Simulation summary

1. In8Rh4Pd2SrBa in #10: r²SCAN ΔH_f -0.51 eV/atom
2. Fe2HfB2 in #139: PBEsol+SOC N(E) within ~0.4 eV of E_F 0.629 states/eV per atom, max. atomic spin moment m_s 1.396 Bohr magnetons, maximum absolute local orbital moment 0.034 Bohr magnetons
3. OsS2Cl12 in #12: rVV10 Hill-averaged shear modulus G_H 4.08 GPa, VRH Young's modulus 10.87 GPa, Poisson's ratio ν_H in the Hill approximation 0.333
4. BaSeP2O8 in #12: MS0 (remark: doubtful) hole effective mass m_h* harmonically averaged over directions 2.670 m₀
5. Au2CuAlTe4 in Aem2, at 0.5 GPa: GGA-PBEsol N(E) within ~0.4 eV of E_F 0.509 states/eV per atom
6. C24H20O4 in #14, external pressure of 2 GPa: r²SCAN+D4 atomic volume 8.1 Å³/atom; vs lab value: C24H20O4 (P21/c) at ambient pressure: volume = 9.59 Å³/atom (270 K, diffraction)
7. Cu4Ag5 in #139: EAM (force field) minimum optical phonon frequency ω_min at the Γ point (imaginary modes negative) 47.02 1/cm
8. PtCr2WC in #123: rMGGAC net magnetization 0.00 Bohr magnetons per atom
9. Sn3Nb2Ge in #43, +1.2% [001] uniaxial strain: PET-MAD-S 1.6 (machine-learned potential) strain energy 0.474 meV/atom, uniaxial stress (tension positive) 0.770 GPa
10. In2SiO5 in Pnma, on the lattice of Y2SiO5: GGA-PBEsol conduction-band effective mass 0.27 m₀
11. pyrite-type PtP2: GGA-PBEsol atomic volume 15.4 Å³/atom; vs lab value: volume = 15.40 Å³/atom (diffraction)
12. Ir3Cr in #221, +1.5% [111] uniaxial strain: WC net magnetization 0.29 Bohr magnetons per atom
13. Al4CuIr5 in #123: r²SCAN ΔH_f -0.85 eV/atom
14. PtS in #84, +2% biaxial strain in (100), no Poisson relaxation: HSE calculated band gap 1.11 eV; vs lab value: unstrained PtS (P42/mmc): band gap = 0.64 eV (thermal gap)
15. MoFe2Ge in Ama2: PET-OMat-S (machine-learned potential) ΔH_f 0.02 eV/atom
16. PtCo4Ti3 in #166: HSE atomic volume 12.5 Å³/atom
17. h-BN in #194, -2.4% [1-100] uniaxial strain: rev-vdW-DF2 conduction-band effective mass 0.52 m₀
18. FeRh4La2P3 in #115: HSE atomic volume 16.8 Å³/atom
19. Fe3MnHf4 in #123, external pressure of 4 GPa: LDA net magnetization 0.00 Bohr magnetons per atom
20. Sn2GeZnS4 in #6: TPSSh calculated E_g^dir 1.292 eV
21. GaAlSc2N4 in #6, external pressure of 20 GPa: GGA-PBEsol longest center-to-vertex distance in the N coordination polyhedron 2.151 angstrom, volumetric strain -12.77 %
22. Zn2Pb3Te5 in #8: PET-OMat-S (machine-learned potential) (remark: doubtful: it relaxed to a cell whose proportions differ from the given one's by over 8%) minimum optical phonon frequency ω_min at the Γ point (imaginary modes negative) 23.16 1/cm
23. Al2Cu4NbTi in #123, +1% (001) biaxial strain: GGA-PBEsol (remark: doubtful) strain energy 0.870 meV/atom
24. double perovskite NbAlSr2O6, +0.75% (111) biaxial strain: r²SCAN strain energy 1.638 meV/atom, mean biaxial stress (tension positive) 2.931 GPa
25. Pt4CoNi3 in #12: EAM (force field) (remark: without LO-TO splitting) ω_max(Γ) 245 1/cm
26. Tl2Te in #164, +4.5% biaxial strain in (0001), no Poisson relaxation: HSE (remark: doubtful: two programs disagree under PBEsol) strain energy 17.63 meV/atom
27. MoCrTa4 in #38: MACE-MPA-0 (machine-learned potential) minimum optical phonon frequency ω_min at the Γ point (imaginary modes negative) 103.0 1/cm
28. Cu4Zr6ScY in #107: r²SCAN unit-cell edge length a 4.569 angstrom, unit-cell parameter c 22.86 angstrom, mass per unit volume 6.510 g/cc, mean nearest-neighbour (NN) spacing 2.858 angstrom
29. MnGe in #198, -1% (111) biaxial strain: r²SCAN N(E) within ~0.2 eV of E_F 0.476 states/eV per atom, DOS spin polarization near E_F -14.11 %, max. atomic spin moment m_s 2.820 Bohr magnetons; vs lab value: MnGe (P213): ordered moment = 1.81 μB (for Mn, in a model of a helix of constant moment, at 1.8 K, by neutron diffraction, on a powder)
30. CdFe6Si in #166: r²SCAN net magnetization 1.89 Bohr magnetons per atom
31. InCdRbI4Br2 in #5: r²SCAN calculated E_g^dir 2.479 eV
32. In5CN4 in #87, +2.25% (110) biaxial strain: r²SCAN atomic volume 13.3 Å³/atom